| Formula | Symmetry | Case | Theory | Remark | Cell volume per atom [A^3/atom] | lab value |
|---|---|---|---|---|---|---|
| Ba2LiAg3In4 | P-4m2 | - | MS-PBEl | - | 27 | - |
| Cr$_{2}$GaC MAX phase | - | ε_[0001] = +2%, uniaxial | DFT (PBEsol) | - | 11 | - |
| CdSnBi2 | Fm-3m | - | DFT (r2SCAN) | - | 29 | - |
| AuSbO$_{2}$ | R$\bar{3}$m | - | DFT (PBEsol) | - | 16 | - |
| Zr5Ge3 | P63/mcm | at 6 GPa | MACE-MPA-0 (machine-learned potential) | - | 19 | - |
| ordered Mg$_{0.25}$Cd$_{0.25}$Zn$_{0.5}$O | Pmm2 | - | MACE-MPA-0 (machine-learned potential) | - | 13 | - |
| MgO | R3m | - | PET-OMat-S (machine-learned potential) | - | 12 | MgO (Fm-3m): volume = 9.44 Å³/atom (diffraction) |
| Ta$_{7}$Ni | Im$\bar{3}$m | - | DFT (r2SCAN) | - | 17 | - |
| NbSn$_{2}$S$_{6}$ | P$\bar{3}$1m | - | vdW-DF | - | 25 | - |
| Mn$_{3}$Ge | P6$_{3}$/mmc | at p = 4 GPa | DFT (r2SCAN) | doubtful: the run may have ended in a false, metastable or unconverged electronic or spin state | 12 | - |
| CaSe2 | C2/c | - | optB88-vdW | - | 26 | - |
| TiIr2 | Fd-3m | - | PET-MAD-S 1.6 (machine-learned potential) | - | 16 | - |
| Ni$_{2}$AuIn | F$\bar{4}$3m | - | DFT (r2SCAN) | - | 15 | - |
| AuIF$_{6}$ | Fm$\bar{3}$m | - | vdW-DF3-opt2 | - | 22 | - |
| C$_{18}$H$_{10}$Br$_{2}$N$_{2}$O$_{4}$ | P2$_{1}$/c | - | HSE06+D3(BJ) | - | 12 | volume = 11.16 Å³/atom (300 K, diffraction) |
| Hf$_{6}$NO | R$\bar{3}$ | - | MACE-MPA-0 (machine-learned potential) | - | 17 | - |